DFT results

crystal	symmetry	functional	remark	result	experiment
VTc	Pm-3m	r²SCAN	-	formation energy from the elements -0.45 eV/atom	-
Zr$_4$Ni$_7$Ge$_6$	Im$\bar{3}$m, #229	r²SCAN	-	reflectivity (450 nm) 46 %; reflectivity (550 nm) 49 %; reflectivity (633 nm) 52 %; reflectivity (650 nm) 53 %	-
ScZrPtGa	Amm2, #38	r²SCAN	-	ħω_p (intraband, unscreened) 3.39 eV; minimum unscreened plasma energy over polarizations 2.48 eV; lowest plasmon excitation energy 14.25 eV; negative of the ratio of the real to the imaginary part of the permittivity at 633 nm 0.04; total solar absorptance of an opaque surface 43 %; light transmittance τ$_v$ of a 10 nm layer 25 %	-
C$_6$O$_{10}$N$_{10}$F$_2$	P2$_1$/c, #14	r2SCAN+SOC	-	valence-band spin splitting 0.00 meV; spin-splitting parameter α of the valence band 0.00 eV Å; spin splitting of the conduction band 0.00 meV; spin-splitting coefficient α for conduction electrons 0.00 eV Å	-
Y$_8$As$_3$PTe$_4$	R$\bar{3}$m, #166	r2SCAN+rVV10	metallic, and in good metals electrons carry most of the heat	Pugh ratio (K/G) 1.56; longitudinal sound velocity 4.91 km/s; transverse sound velocity 2.89 km/s; Debye velocity 3.20 km/s; characteristic Debye temperature Θ 320 K; lower limit of lattice thermal conductivity 0.67 W/m-K	-
Nd3S2Br5	Pnma	r2SCAN+rVV10	-	V$_{zz}$ at the S nucleus 1.56 ×10²¹ V/m²; S quadrupolar asymmetry parameter η$_Q$ 0.44; S quadrupolar coupling constant C$_Q$ (absolute value) 2.62 MHz; highest NQR transition frequency for S 1.35 MHz	-
MgSiAsP	Cc, #9	r2SCAN+SOC	-	valence-band spin splitting 2 meV; spin-splitting parameter α of the valence band 0.13 eV Å; spin splitting of the conduction band 0.00 meV	-
Sr$_3$AuIn	C2/m, #12	r²SCAN	metallic, and in good metals electrons carry most of the heat	Pugh ratio (K/G) 2.21; longitudinal sound velocity 2.83 km/s; transverse sound velocity 1.50 km/s; Debye velocity 1.68 km/s; characteristic Debye temperature Θ 150 K; lower limit of lattice thermal conductivity 0.29 W/m-K	-
K$_4$Mg$_2$PbSn	Amm2, #38	r2SCAN shifted to the HSE06 gap	-	n(0) 3.62; electronic dielectric constant 13.1; RI at 589 nm 2.69; Δn(λ → ∞) 0.792; birefringence at 589 nm 1.218; direct optical absorption onset E$_{onset}$ at 1 μm⁻¹ 0.64 eV	-
IrPdGe2	Pmn21	r²SCAN	metallic, and in good metals electrons carry most of the heat	Pugh ratio (K/G) 2.08; longitudinal sound velocity 4.88 km/s; transverse sound velocity 2.64 km/s; Debye velocity 2.95 km/s; characteristic Debye temperature Θ 350 K; lower limit of lattice thermal conductivity 0.90 W/m-K	-
NiZnBi	P2$_1$/m, #11	r²SCAN	-	formation energy from the elements -0.04 eV/atom	-
W$_6$PCl$_{17}$	C2, #5	r2SCAN+U+rVV10	-	average net Bader charge per W atom 1.73 e; average net Bader charge per P atom -1.17 e; average net Bader charge per Cl atom -0.54 e	-
Ca$_3$In$_2$Sb$_4$	Pnnm, #58	r2SCAN+rVV10	-	V$_{zz}$ at the In nucleus -3.40 ×10²¹ V/m²; In quadrupolar asymmetry parameter η$_Q$ 0.64; In quadrupolar coupling constant C$_Q$ (absolute value) 63.4 MHz; highest NQR transition frequency for In 10.2 MHz	-
Rb$_3$Co(CN)$_6$	P2$_1$/c, #14	r²SCAN	-	energy above the convex hull 38 meV atom⁻¹; energy of cohesion 5.32 eV/atom; calculated density 2.47 g/cm3	-
Fe$_3$Co	Pmma, #51	r²SCAN	-	V$_{zz}$ at the Co nucleus -1.49 ×10²¹ V/m²; Co quadrupolar asymmetry parameter η$_Q$ 0.23; Co quadrupolar coupling constant C$_Q$ (absolute value) 15.2 MHz; highest NQR transition frequency for Co 3.23 MHz	-
Pd$_2$InGa	P2$_1$, #4	r²SCAN	-	Pd 4d contribution to N(E$_F$) in states per eV per Pd atom 0.18; In 5s contribution to N(E$_F$) in states per eV per In atom 0.080; In 5p contribution to N(E$_F$) in states per eV per In atom 0.26; Ga 4s contribution to N(E$_F$) in states per eV per Ga atom 0.085; Ga 4p contribution to N(E$_F$) in states per eV per Ga atom 0.29	-
NaBeCl$_3$	P$\bar{1}$, #2	r2SCAN+rVV10	-	energy above the convex hull 26 meV atom⁻¹; energy of cohesion 3.66 eV/atom; calculated density 2.01 g/cm3	-
CaAu$_2$Sn$_3$	C2/m, #12	r²SCAN	-	Ca 3d contribution to N(E$_F$) in states per eV per Ca atom 0.29; Au 5d contribution to N(E$_F$) in states per eV per Au atom 0.080; Sn 5s contribution to N(E$_F$) in states per eV per Sn atom 0.069; Sn 5p contribution to N(E$_F$) in states per eV per Sn atom 0.43	-
Fe$_2$SbSe$_3$	Pm, #6	r²SCAN	-	largest sphere-integrated spin magnetic moment 3.01 μ_B	-
Cm(OH)$_2$F	P2$_1$/m, #11	r²SCAN	-	distance between the nearest oxygen and hydrogen atoms 0.96 angstrom; closest curium–fluorine separation 2.44 angstrom	-
BaSrPd$_2$	Pmc2$_1$, #26	r²SCAN	-	negative of the ratio of the real to the imaginary part of the permittivity at 633 nm 0.00; total solar absorptance of an opaque surface 51 %; light transmittance τ$_v$ of a 10 nm layer 41 %; energy width ΔE of the hyperbolic window 0.00 eV; avg. Im ε$_{inter}$ for λ from 800 to 2500 nm 28	-
LaZn$_2$	P$\bar{6}$2m, #189	r²SCAN	-	mean atomic volume 22.0 Å³/atom	LaZn2 (Imma): volume = 23.00 Å³/atom (diffraction)
alpha-AgSO$_4$	C2/c, #15	HSE	-	calculated energy band gap 1.90 eV	-
Cr$_5$Al$_2$C$_3$	R$\bar{3}$m, #166	r²SCAN	-	slope of ln(magnetic moment) vs. ln(volume) 1.72; incompressibility K 171 GPa	-